First-principles data

PBEsol with ACBN0's U's gives Tl2Mn2O7 [Fd-3m, #227] a mean U of the most electronegative anion's p shell by ACBN0 of 6.8 eV.
DFT-PBE predicts that LaTiGe [I4/mmm, #139] has a net moment of 0.53 μB per atom.
DFT-HSE06 predicts that scheelite-type NaBiW2O8 [I-4, #82] has a calculated least direct gap of 4.74 eV. When NaBiW2O8 (alloy, I41/a) is measured, the band gap is 3.5 eV (300 K, optical transmission).
DFT-r2SCAN gives Rb(HF)F·H2O [P21, #4] an electronic permittivity by r2SCAN of 2.00.
DFT-HSE06 gives WICl [P-1] a calculated least direct gap of 2.63 eV.
DFT-r2SCAN predicts that La2MgGe2 [P4/mbm, #127] has an energy of formation of -0.85 eV per atom.
DFT-r2SCAN predicts that ScNi4Al [P4/mmm, #123] has a shear modulus of 80 GPa and a Young's modulus of 207 GPa.
DFT-PBE predicts that LiSc4Sn3 [P-31m] has a net moment of 0.00 μB per atom.
r²SCAN+D3 gives AsCl5 [R3m, #160] an energy of formation of -0.60 eV per atom.
DFT-PBE predicts that KCu2NbSe4 [Ama2, #40] has an energy of formation of -0.75 eV per atom.
DFT-PBE predicts that LiCoPtAl4 [P4/mmm] has a density of 5.94 g/cm³, a cohesive energy of 4.27 eV/atom and a states at Fermi level of 0.48 per eV per atom.
LDA against the same mixture gives Heusler Fe2TiGa (compare: mixture) an energy in LDA above the mixture of its competing phases of -132 meV per atom.
DFT-r2SCAN predicts that Y2Fe9Al8 [R-3m, #166] has a calculated band gap of 0.00 eV.
PBEsol, harmonic predicts that Fr2KYCl6 [I4/m, #87] has a lowest optical phonon at Γ (negative if imaginary) by PBEsol of 14 cm⁻¹, a highest phonon at Γ without the LO shift by PBEsol of 272 cm⁻¹, a lowest phonon among the waves that double the cell (negative if imaginary) by PBEsol of -9 cm⁻¹, a most imaginary phonon (negative, or 0 if there is none) by PBEsol of -9 cm⁻¹ and a top of the phonon spectrum by PBEsol of 290 cm⁻¹.
r²SCAN+rVV10 gives Be3As2 [P42/nmc, #137] a density of 3.99 g/cm³ and a cohesive energy of 3.73 eV/atom.
DFT-PBE gives NiAs-type CoSb [P63/mmc] a net moment of 0.00 μB per atom.